Simulation summary

Compound  Space group  System  Method  Remark  Calculated band gap [eV]  measured
ZrKTe₂  -  (112̄0) surface slab, about 8 Å thick, orientation given in the ordered crystal's axes, with cesium in place of the outermost potassium  HSEsol  -  0.00  -
In2SnO5  Cmcm  (001) surface, 10.5 Å film  HSE12  -  3.53  -
lithium orthoniobate  Pmn2₁, no. 31  -  DD-PBE0  -  8.20  -
Co₃FeGe  Cmcm, no. 63  (001) surface, d_slab = 4.0 Å  hybrid DFT (HSE06)  -  0.00  -
hafnium indium carbide  R3m, no. 160  (112̄0) surface, d_slab = 9.8 Å  hybrid DFT (HSE06)  -  0.00  bulk Hf2InC (211 MAX phase, P63/mmc): band gap 0 eV (a metal, no gap)
AuRuTa  I4mm, no. 107  -  DFT (r2SCAN)  -  0.00  -
Hf₃S₃Se₂Te  R3, no. 146  -  r2SCAN+D3(BJ)  -  0.72  -
Pd2AgCuIn  R3m  (11-20) surface, 7.2 Å film  DFT (PBEsol)  -  0.00  -
Sn₃GaSc₂  -  (001) surface slab, with a thickness of about 8 Å, orientation given in the ordered crystal's own axes  hybrid DFT (HSE06)  -  0.00  -
D019 Fe₃Ge  -  (101̄1) surface, d_slab = 9.0 Å  PBEsol+DMFT  -  0.00  -
Tc2P3  -  (100) film, about 10 Å thick  hybrid DFT (HSE06)  -  0.00  -
Ga₂AgSc₈  C2/m, no. 12  (110) surface, d_slab = 4.4 Å  hybrid DFT (HSE06)  -  0.00  -
Bi₂AlIn  I4̄2d, no. 122  (110) surface, d_slab = 7.0 Å  vdW-DF3-opt1  doubtful: the gap is so narrow that the bands may be crossed or inverted  0.13  -
Ni5Ga2Sb  I4/mmm  (100) surface, 7.5 Å film  hybrid DFT (HSE06)  -  0.00  -
Ir₅NbTa₄  P4/mmm, no. 123  (110) surface, d_slab = 8.1 Å  hybrid DFT (HSE06)  -  0.00  -
AlB₃N₄  R3m, no. 160  (112̄0) surface, d_slab = 4.0 Å  HSE12  -  2.48  -
alpha-ZrNCl  Pmmn  sheet, 2 layers  HSE06+D3(BJ)  -  2.93  bulk ZrNCl (R-3m): band gap 2.5 eV
MnZrGe₂  P4/nmm, no. 129  -  HISS  -  0.00  -
Zn₂AgMg  I4̄m2, no. 119  -  hybrid DFT (HSE06)  -  0.00  -
HfBi3  Cmcm  -  DFT (PBEsol)  -  0.00  -
Nb₂Ta₈Zr  -  (001) surface slab, about 7 Å thick, orientation given in the ordered crystal's axes, with hafnium in place of the outermost tantalum  hybrid DFT (HSE06)  -  0.00  -
HgCd₂Te₃  Imm2, no. 44  (100) surface, d_slab = 9.2 Å  MS-B86bl  -  1.25  -
Co₄Zn₄Pt  Cm, no. 8  -  PBEsol+DMFT  -  0.00  -
niobium pentoxide  Pbam, no. 55  -  rSCAN  -  3.02  Nb2O5 (phase not stated): band gap 3.48 eV
MoTi₂C₃  Pnma, no. 62  (001) surface, d_slab = 4.6 Å  DFT (PBEsol)  -  0.00  -
In₃SbTe₆  Pm, no. 6  -  hybrid DFT (HSE06)  -  0.00  -
PrCu2Sn2  P4/nmm  -  hybrid DFT (HSE06)  -  0.00  -
CoCuLaP₂  I4̄m2, no. 119  -  HSEsol  -  0.00  -
CoTiSi₄  R3̄m, no. 166  (112̄0) surface, d_slab = 3.6 Å  DFT (r2SCAN)  -  0.00  -
SmCsSe2  R-3m  -  HISS  -  0.00  -
BiAlS₂  R3̄m, no. 166  (112̄0) surface, d_slab = 10.5 Å  HISS  -  0.73  -
GaAlSe3  Cc  -  hybrid DFT (HSE06)  -  2.49  -